We ran DFT-r2SCAN on the point defect N_O in α-quartz silicon dioxide (1 in 18) and found that its lattice constant a is 4.922 Å, its lattice constant c is 5.427 Å, its mean distance from the doped site to its 2 nearest neighbours is 1.707 Å and its change in volume per atom is 0.834 %.
When theta-aluminium oxide is calculated with DFT-PBE, the shortest distance between two atoms is 1.778 Å.
We ran rSCAN on a neutral Li vacancy (13-fold site) in Li15Si4 [I-43d] (38-atom cell, Li-rich) (remark: doubtful: it includes the strain energy of another functional's geometry) and found that its defect formation energy is 1.32 eV.
We ran DFT (LDA) on the W₂GeSi₃(010) surface [Amm2, orthorhombic] (4.6 Å film) and found that its work function is 4.70 eV.
When BaGaAu₄ [P6/mmm, hexagonal] is calculated with DFT-PBE (remark: doubtful: it includes the strain energy of another functional's geometry), the energy of mixing from BaGa5 and BaAu5 in the P6/mmm structure is -60.26 meV/atom.
When the (0001) surface of lonsdaleite (carbon) (6.2 Å film, hydrogen-capped) is calculated with DFT (LDA) (remark: doubtful: it includes the strain energy of another functional's geometry), the surface energy relative to the bulk and H2 molecules is -1.124 J/m².
We ran revPBE on the Sn₂GeSeTe₂(112̄0) surface [P3m1, trigonal] (8.5 Å film) and found that its ionization potential is 4.44 eV.
We ran optB88-vdW on the point defect Bi_Se (site 3 of 6) in Pt₄SSe₆Te [P3m1, trigonal] (1 in 24) (remark: doubtful: it includes the strain energy of another functional's geometry) and found that its substitution energy is 0.48 eV.
We ran DFT-PBEsol on the SnSi₂(010) surface [Imm2, orthorhombic] (18.6 Å film, hydrogen-capped) and found that its electron affinity is 3.98 eV.
When PdNiSi₂ [Pmm2, orthorhombic] is calculated with DFT-r2SCAN, the density of states within about 0.2 eV of the Fermi level is 0.268 states/eV per atom and the mean Fermi velocity is 6.430 10⁵ m/s.
We ran DFT-r2SCAN on the point defect Bi_Se (next to 3 W) in WMoSe₄ [P6̄m2, hexagonal] (1 in 16) (remark: doubtful: the moment doesn't fit the electron count, so bands are partly filled on this k-mesh) and found that its net spin moment of the cell is 0.857 μB and its largest spin moment on one atom is 0.090 μB.
We ran PW91 on the W₃MoSi₈(010) surface [Cmmm, orthorhombic] (11.8 Å film) (remark: doubtful: it includes the strain energy of another functional's geometry) and found that its surface energy is 2.37 J/m².
When the neutral point defect Ge_Si in zinc-blende SiGe (32-atom cell) is calculated with DFT-PBEsol, the mean outward shift of the defect site's first shell of neighbours is 0.040 Å and the largest shift of a host atom is 0.040 Å.
When the neutral point defect V_N (next to 2 In and 4 Y) in YScIn₂N₄ [P4/mmm, tetragonal] (32-atom cell) is calculated with DFT-PBEsol (remark: doubtful), the density of states within about 0.4 eV of the Fermi level is 0.093 states/eV per atom.
We ran DFT-PBEsol on the neutral point defect V_Mo in WMoO₄ [P6̄m2, hexagonal] (24-atom cell, from the pure elements) (remark: doubtful: it includes the strain energy of another functional's geometry) and found that its defect formation energy is 6.47 eV.
When disilicon dinitride oxide [Cmc2₁, orthorhombic] is calculated with DFT-PBE, the lattice constant a is 8.966 Å, the lattice constant b is 5.550 Å, the lattice constant c is 4.898 Å, the density is 2.730 g/cm³, the mean distance to the nearest neighbour is 1.677 Å and the shortest distance between two atoms is 1.639 Å. In experiments on it, a = 8.871, b = 5.491, c = 4.85 Å (diffraction, on the paper's own axes) and the density is 2.8 g/cm³ (theoretical (fully dense) density).